1. Al3InSn2O8 in Cm: PBEsol effective mass of electrons 0.33 m0
2. GaIn4Sb5 in Imm2, -1.2% uniaxial strain along [001]: r2SCAN strain energy per atom 0.662 meV atom⁻¹, uniaxial stress σ (positive in tension) -0.515 GPa
3. CuPt-ordered InGaP2 in R3m, +3% biaxial strain in the (0001) plane, other dimensions held: LDA effective mass of electrons 0.06 m0; vs experiment: InGaP2 (partially ordered, R3m): electron mass 0.08 m_e (film, from linear shift of interface free-electron to acceptor line in GaAs/InGaP2 heterostructure, magneto-photoluminescence)
4. TaSbO5 in Cmmm, at 5 GPa: PET-OMAD-S (machine-learned potential) cell volume per atom 17.8 Å³/atom
5. HgCd2BeTe4 in Pm: PET-OMAD-S (machine-learned potential) cell volume per atom 30.8 Å³/atom
6. Ru3LuC in Pm-3m, +2.4% biaxial strain in the (110) plane: LDA cell volume per atom 13.7 Å³/atom
7. SnO2 in I4/m, -0.8% uniaxial strain along [001]: PBE a-axis length 10.84 Å, c-axis length 3.208 Å, volumetric mass density 5.311 g cm⁻³, average nearest-neighbor distance ⟨d_NN⟩ 2.085 Å, shortest Sn–X distance (X in the first shell) 2.079 Å, maximum first-shell bond length around tin 2.149 Å; vs experiment: unstrained SnO2 (P42/mnm): density 6.95 g/cm³ (298 K)
8. NbFeBa2O6 in P4/mmm, P4/mmm order with 33% unlike pairs: PBEsol DOS within ~0.4 eV of E_F 0.208 states/eV per atom, spin polarization near the Fermi level -40.20 %, maximum local spin moment 3.227 μ_B
9. HfSi3O8 in C2/m, on the lattice of GeSi3O8: HSE06@PBE calculated band gap 5.73 eV
10. Al2Pt in P-3m1: PBEsol lowest ω_opt(Γ) (< 0 if imaginary) 142.2 cm-1
11. V2SrP4O14 in P-1: PBEsol cell volume per atom 12.2 Å³/atom
12. InGa2AlP4 in Pm, +2% uniaxial strain along [001], other dimensions held: HSE06@PBE calculated band gap 1.89 eV
13. AuInO in Cmme, at 3 GPa: PBE maximum first-shell bond length around indium 2.337 Å, ΔV/V_0 -7.619 %
14. Al2PAs in R3m, -2.4% biaxial strain in the (11-20) plane: PBEsol ε(0) 10.9
15. W3Ti3Nb2N8 in P3m1: PBEsol cell volume per atom 10.0 Å³/atom
16. CuAl3 in P4/mmm: PBEsol DOS within ~0.2 eV of E_F 0.295 states/eV per atom, modulus of rigidity (Hill average) 52.91 GPa, VRH Young's modulus 134.6 GPa, energy relative to the C2/m phase -48.04 meV atom⁻¹, Poisson's ratio (Voigt–Reuss–Hill average) 0.272, longitudinal sound speed in the polycrystalline material 6.437 km s⁻¹
17. Fe2Co3Pt7Cu2 in P4mm: PBEsol enthalpy of formation -0.14 eV atom⁻¹
18. Ti2YLaO6 in Pm: PBE enthalpy of formation -3.04 eV atom⁻¹
19. ScAlN2 in P4/mmm, +3% biaxial strain in the (100) plane: PBE (remark: doubtful) ε_∞ (isotropic average) 9.458, zero-frequency electronic refractive index (directional average) 3.075
20. alpha-Bi2Se3: PBE+D3(BJ) (remark: without LO-TO splitting) highest-frequency Γ mode without LO–TO splitting 179 cm-1; vs experiment: highest zone-centre phonon 177.7 cm⁻¹ (4 K, Raman scattering)
21. vacancy-ordered double perovskite SnRb2Cl6, -3% uniaxial strain along [110]: PBEsol calculated band gap 2.33 eV; vs experiment: unstrained SnRb2Cl6 (Fm-3m): optical gap 4.42 eV (powder, diffuse reflectance)
22. BiNiLu in F-43m, on the lattice of LuNiSb: PBEsol (remark: doubtful: the gap is so narrow that the bands may be crossed or inverted) calculated E_g (direct) 0.917 eV
23. InNaClBr in Amm2: rev-vdW-DF2 enthalpy of formation -1.33 eV atom⁻¹
24. NaSr2SiBr in P4mm, on the lattice of NaSr2SiI: PBEsol DOS within ~0.2 eV of E_F 0.179 states/eV per atom
25. SnZnN2 in Ima2, on the lattice of ZnGeN2: LDA (remark: doubtful) DOS within ~0.2 eV of E_F 0.116 states/eV per atom
26. Cu3Co5 in Fmm2, -1.5% biaxial strain in the (010) plane, other dimensions held: PBEsol calculated band gap 0.00 eV
27. Ta2Te5 in I4/mmm: MACE-MPA-0 (machine-learned potential) C11 48.16 GPa, C12 53.61 GPa, C13 24.48 GPa, C33 36.38 GPa, C44 4.90 GPa
28. Sc5In2N7 in R-3m, +0.75% biaxial strain in the (0001) plane: PBE cell volume per atom 12.1 Å³/atom
29. Co2IrTiSi4 in Pm, at 12 GPa: PBEsol maximum first-shell bond length around titanium 2.743 Å, ΔV/V_0 -5.266 %
30. TaCuS3 in Pnma, +1% biaxial strain in the (001) plane: SevenNet-0 (machine-learned potential) strain energy per atom 0.871 meV atom⁻¹, average of the two in-plane principal stresses (tension taken as positive) 0.693 GPa
31. Sr3GeS in P3m1, +1% biaxial strain in the (0001) plane: SevenNet-l3i5 (machine-learned potential) cell volume per atom 34.7 Å³/atom
32. ReV3S4Se4 in P-6m2: MACE-MPA-0 (machine-learned potential) (remark: doubtful: it includes the strain energy of another functional's geometry) enthalpy of formation -0.60 eV atom⁻¹